We ran GGA-PBEsol on MgCdTe2 (space group P4/mmm, #123) (-0.5% uniaxial strain parallel to [001]) and found that its volume is 27 Å³/atom.
When fcc platinum is calculated with PW91, the volume is 16 Å³/atom. In experiments on Pt (Fm-3m), the volume is 15.08 Å³/atom (diffraction).
We ran PBE+D3(BJ) on demicheleite-(Cl) (BiSCl) (space group Pnma) and found that its volume is 25 Å³/atom. In the lab, it shows a volume of 25.79 Å³/atom (diffraction).
When Pt3PdGeSi3 (space group Pm) (+1% biaxial strain in the (010) plane) is calculated with rev-vdW-DF2, the volume is 16 Å³/atom.
We ran DFT-LDA on anti-K2NiF4-type Ca4Bi2O and found that its volume is 25 Å³/atom.
When Li2AgIn (space group F-43m, #216) is calculated with rev-vdW-DF2, the volume is 18 Å³/atom. Experimentally, Li2AgIn (F-43m) has a volume of 17.74 Å³/atom (diffraction).
We ran PBE+D3(BJ) on γ-GaSe (space group R3m) (-1.6% biaxial strain in the (0001) plane) and found that its volume is 24 Å³/atom. Experiment gives unstrained GaSe (P63/mmc) a volume of 24.24 Å³/atom (diffraction).
When rutile germanium(IV) oxide (space group P42/mnm, #136) is calculated with rigid-ion Morse (force field), the volume is 9 Å³/atom. Measurements on it find a volume of 9.23 Å³/atom (diffraction).
We ran PET-OMat-S (machine-learned potential) on Sn2GePb5 (space group P3m1, #156) and found that its volume is 39 Å³/atom.
When Nb3Si3C5 (space group Cm, #8) is calculated with GGA-PBEsol, the volume is 11 Å³/atom.
We ran PET-OMat-S (machine-learned potential) on VSi5C6 (space group P-4m2) (at 7.5 GPa) and found that its volume is 10 Å³/atom.
We ran GGA-PBEsol on TiV2NbO8 (space group Cmm2) (-2% uniaxial strain along [001]) and found that its volume is 10 Å³/atom.
When PtNiCu2Al4 (space group Pmmm, #47) is calculated with GGA-PBE, the volume is 13 Å³/atom.
When NaLiIr2O4 (space group P2/m) is calculated with GGA-PBE, the volume is 11 Å³/atom.
When TiS2 (titanium disulphide) (space group P-3m1, #164) (under biaxial strain of +1% in the (0001) plane) is calculated with PBE+D3(BJ), the volume is 18 Å³/atom. In the lab, unstrained TiS2 (P-3m1) shows a volume of 18.96 Å³/atom (diffraction).
When YIn2Al2N5 (space group Cm, #8) is calculated with PET-OMAD-S+D3(BJ) (machine-learned potential), the volume is 13 Å³/atom.
We ran rSCAN on Tl3AsO3 (space group R3m, #160) and found that its volume is 21 Å³/atom.
We ran MACE-MPA-0+D3(BJ) (machine-learned potential) on bulk Janus 3R-MoSSe (under biaxial strain of -2% in the (0001) plane) and found that its volume is 18 Å³/atom.
When CoPt2NiSi4 (space group Pm, #6) is calculated with MACE-MPA-0 (machine-learned potential), the volume is 14 Å³/atom.
We ran MACE-MPA-0 (machine-learned potential) on calcite-type AlBO3 (space group R-3c) and found that its volume is 8 Å³/atom. In the lab, it shows a volume of 7.91 Å³/atom (diffraction).
When MnNiO2 (space group Fd-3m) is calculated with GGA-PBE (remark: not the ground state), the volume is 10 Å³/atom.
When EuRu4P12 (space group Im-3) is calculated with MACE-MPA-0 (machine-learned potential), the volume is 16 Å³/atom.
We ran PBE+D3(BJ) on TaVS2Se2 (space group P3m1) and found that its volume is 19 Å³/atom.
When MgSnN2 (magnesium tin nitride) (space group R-3m, #166) is calculated with GGA-PBE, the volume is 16 Å³/atom.
We ran MACE-MPA-0 (machine-learned potential) on VWO5 (space group Pmn21) (+2.4% biaxial strain in the (001) plane) and found that its volume is 14 Å³/atom.
We ran GGA-PBE on TiNbNi2Si4 (space group P2/m, #10) and found that its volume is 14 Å³/atom.
We ran MACE-MPA-0 (machine-learned potential) on CoNi2Cu4 (space group Imm2) (+1.5% uniaxial strain along [010]) and found that its volume is 12 Å³/atom.
When monoclinic Ni4B3 (under biaxial strain of +1% in the (001) plane) is calculated with GGA-PBE, the volume is 9 Å³/atom. As measured, unstrained Ni4B3 (C2/c) has a volume of 8.52 Å³/atom (diffraction).
We ran Tersoff (force field) on SiGe (space group R3m, #160) and found that its volume is 21 Å³/atom.
When C54 titanium disilicide (under biaxial strain of -0.8% in the (010) plane) is calculated with PET-MAD-S 1.6 (machine-learned potential), the volume is 14 Å³/atom. When unstrained TiSi2 (Fddd) is measured, the volume is 14.14 Å³/atom (diffraction).
We ran PET-MAD-S 1.6 (machine-learned potential) on Ga2SbAs (space group P3m1, #156) (under biaxial strain of +3% in the (0001) plane) and found that its volume is 27 Å³/atom.
We ran GFN1-xTB (tight binding) on Ge5Si3 (space group R3m) (+0.75% uniaxial strain along [0001]) and found that its volume is 24 Å³/atom.